Computed values

r2SCAN+rVV10 predicts that thallium copper telluride (TlCu4Te4) [C2/m] has a plasma energy (minimum over polarisation directions) of 1.15 eV, a solar absorptance α_s (flat surface) of 54 %, a plasmonic quality factor −ε_1/ε_2 at 633 nm of 0.00, a reflectivity at 633 nm of 30 %, a visible light transmittance of a film 10 nm thick of 71 % and a reflectivity difference ΔR between polarisations at λ = 633 nm of 29 points.

r2SCAN gives ZrNiSiAs [P4/nmm] a volume of 15.6 Å³/atom.

r2SCAN predicts that lithium arsenide (Li2As) [Pnma] has a formation enthalpy of -0.66 eV per atom.

r2SCAN gives rhombohedral perovskite barium cerate a calculated lowest direct bandgap of 2.52 eV. As measured, BaCeO3 (Pnma) has a band gap of 4.1 eV (optical absorption).

r2SCAN gives PbSb2O6-type strontium metaantimonate a clamped-ion permittivity ε_∞ computed with the r2SCAN functional of 3.24.

r2SCAN, averaged at 300 K gives AlCr3N4 [Pm-3m] a mean hole effective mass m_h* of 0.96 mₑ.

HSE06 gives Li3ClF6 [Cm] (remark: without LO-TO splitting) a highest-frequency Γ mode without LO–TO splitting of 701 1/cm.

r2SCAN gives sodium palladium hydride (NaPdH) [P213] a formation enthalpy of -0.18 eV per atom.

r2SCAN gives LiAsO3 [Pnma] a formation enthalpy of -1.56 eV per atom.

HSE06 predicts that cubic rubidium calcium fluoride has a calculated lowest direct bandgap of 8.90 eV. In experiments on RbCaF3 (Pm-3m), the band gap is 10.8 eV (perovskite, impurity luminescence excitation spectrum).

HSE06 gives PbFCl-type barium fluoroiodide a volume of 29.8 Å³/atom. In experiments on it, the volume is 28.74 Å³/atom (diffraction).

r2SCAN+rVV10 predicts that Zr2B2Se [P63/mmc] has a mass per unit volume of 6.81 g/cc, an energy relative to competing phases of 61 meV/atom, a cohesive energy E_c of 6.68 eV per atom and a Fermi-level density of states of 0.13 per eV per atom.